We ran PBE on Ga3NAs2 (P3m1) and found that its elastic Debye temperature is 315.2 K.
Experiment gives PtZrSi (Pnma) a = 6.597, b = 3.902, c = 7.54 Å (powder XRD, on the paper's own axes). When orthorhombic PtZrSi (#62) is calculated with PBEsol, the density is 10.84 g/cm³, the mean distance to the nearest neighbour is 2.564 Å, the lattice constant a is 6.578 Å, the lattice constant b is 3.888 Å, the lattice constant c is 7.536 Å and the mean distance from the Zr site to its 15 nearest neighbours is 3.040 Å.
We ran PBEsol on tetragonal NiPtCu$_{6}$ (#123) and found that its density of states within about 0.2 eV of the Fermi level is 0.489 states/eV per atom.
We ran LDA on orthorhombic PbO (lead(II) oxide) (#36) (fixed SnO cell) and found that its hole mass (harmonic mean over directions) is 1.264 m_e.
We ran r²SCAN+D3(BJ) on trigonal Tl$_{8}$TeS$_{3}$Se$_{4}$ (#156) and found that its energy of formation is -0.2 eV/atom.
When unstrained Si3N4 (P31c) is measured, the optical gap is 5.6 eV (powder, diffuse reflectance edge). When α-silicon nitride (biaxial ε$_{∥}$ = +2%, (0001) plane) is calculated with GFN1-xTB (tight binding), the calculated band gap is 4.4 eV.
We ran r²SCAN+rVV10 on hexagonal PdTiGe (#189) (remark: doubtful: it includes the strain energy of another functional's geometry) and found that its energy of formation is -0.7 eV/atom.
In the lab, HfO2 (phase not stated) shows a formation enthalpy of -271.5 kcal/mol (298 K). We ran PBE on t-hafnium oxide and found that its energy of formation is -3.6 eV/atom.
When ScN (Fm-3m) is measured, the highest zone-centre phonon is 340.7 cm⁻¹ (film, spectroscopic ellipsometry). We ran CHGNet 0.3.0 (machine-learned potential) on rock salt scandium nitride (remark: without LO-TO splitting) and found that its top optical phonon is 211 cm-1.
We ran PW91 on tetragonal NaBiTi$_{2}$O$_{6}$ (sodium bismuth titanate) (#99) (+1.5% biaxial (001) strain at constant perpendicular cell length) (remark: doubtful: it relaxed to a cell whose proportions differ from the given one's by over 8%) and found that its hole mass (harmonic mean over directions) is 1.584 m_e, its energy relative to the unstrained cell is 4.706 meV/atom and its mean in-plane stress, positive in tension is 3.767 GPa.
When tetragonal AlNbO$_{4}$ (aluminum niobate) (#115) is calculated with SCAN, the calculated smallest direct gap is 2.598 eV.
We ran PBEsol on CaSiN2 (P-6m2) and found that its density of states within about 0.2 eV of the Fermi level is 0.782 states/eV per atom and its mean Fermi velocity is 3.076 10⁵ m/s.